Simulation summary

Task: estimate the PBE+D3(BJ) result for TiSnSe4 in P3m1 (+2.25% uniaxial deformation along [0001]).
Answer: volume per atom 24 Å³ per atom

Q: What does r²SCAN+D3(BJ) give for ordered SnS1.75Te0.25 in P3m1 (+1.5% (0001) biaxial strain)?
A: The volume per atom is 25 Å³ per atom.

Task: estimate the PBEsol result for ordered In0.75Ga0.25N in Amm2.
Answer: ρ 6.768 g/cm3, average nearest-neighbor distance ⟨d_NN⟩ 2.050 angstrom, lattice parameter a 3.433 angstrom, cell length b 6.887 angstrom, unit-cell edge length c 9.758 angstrom and avg. NN distance at the N site (4 neighbors) 2.110 angstrom

Q: What does GFN1-xTB (tight binding) give for ordered Ga0.75Al0.25N in P-43m (-1% uniaxial deformation along [111])?
A: The E_strained − E_unstrained is 0.667 meV/atom and the stress along the uniaxial loading direction (positive for tension) is -1.683 GPa.

Task: estimate the PBE result for ordered Ge0.25Sn0.5Si0.25O2 in C2/m.
Answer: ρ 6.043 g/cm3, average nearest-neighbor distance ⟨d_NN⟩ 1.879 angstrom, lattice parameter a 9.169 angstrom, cell length b 6.068 angstrom, unit-cell edge length c 4.605 angstrom and interaxial angle β in the conventional cell 91.19 degrees

Task: estimate the optB88-vdW result for NbCrAlC in P-6m2 (+1.6% (11-20) biaxial strain).
Answer: volume per atom 13 Å³ per atom

Q: What does r2SCAN give for Mg3Cd3SeTe5 in P3m1 (+3.6% (10-10) biaxial strain)?
A: The electron effective mass is 0.16 m_e.

Q: What does r2SCAN give for Ti4RuNi3Si4 in Pm?
A: The ρ is 6.025 g/cm3, the average nearest-neighbor distance ⟨d_NN⟩ is 2.405 angstrom, the lattice parameter a is 6.189 angstrom, the cell length b is 3.667 angstrom, the unit-cell edge length c is 7.055 angstrom and the interaxial angle β in the conventional cell is 90.02 degrees.

Q: What does LDA give for silver(I) sulfide in Pn-3m?
A: The volume per atom is 24 Å³ per atom.
Experimentally, Ag2S (P21/c) has a volume of 18.93 Å³/atom (diffraction).

Q: What does PBEsol give for Si2N2O in Cmc21 (+2% uniaxial strain along [100], other dimensions held)?
A: The computed electronic band gap is 4.6 eV.

Task: estimate the PBEsol result for Sc3InBN5 in R3m.
Answer: electron effective mass 0.48 m_e

Task: estimate the r2SCAN result for Sc2BiAlO6 in P-6m2.
Answer: ρ 5.440 g/cm3, average nearest-neighbor distance ⟨d_NN⟩ 2.035 angstrom, lattice parameter a 3.548 angstrom, unit-cell edge length c 11.81 angstrom and avg. NN distance at the Bi site (5 neighbors) 2.183 angstrom